Calculated properties

cubic ZnO2 (space group #205), -1.5% isotropic strain within the (001) plane; r²SCAN; volume: 9 Å³ per atom
TiRuAl (space group Cmcm); HSE06; volume: 15 Å³ per atom
orthorhombic B3N2P (space group #44), +1.2% isotropic strain within the (100) plane; AM05; volume: 8 Å³ per atom
cubic ZrNiCuAl (space group #216); PBEsol; volume: 14 Å³ per atom
orthorhombic Y2OS2 (space group #36); HSE06+D3(BJ); volume: 19 Å³ per atom; vs measured: Y2OS2 (P21/c): volume 19.20 Å³/atom (293 K, diffraction)
trigonal SrH2CdO2Cl2 (space group #156); r²SCAN; volume: 17 Å³ per atom
tetragonal Sc6IrRu3Tl2 (space group #107); PBEsol; volume: 18 Å³ per atom
rhombohedral In2Al5As4Sb3 (space group #160); r²SCAN; volume: 27 Å³ per atom
orthorhombic MoNi5 (space group #65); MACE-MPA-0 (machine-learned potential); volume: 12 Å³ per atom
hcp Ir; vdW-DF-cx; volume: 14 Å³ per atom; vs measured: Ir (Fm-3m): volume 14.15 Å³/atom (diffraction)
tetragonal In2AlGaSe4 (space group #121); PET-MAD-S 1.6 (machine-learned potential); volume: 26 Å³ per atom
cubic Ta6PdSb (space group #200); PBEsol; volume: 18 Å³ per atom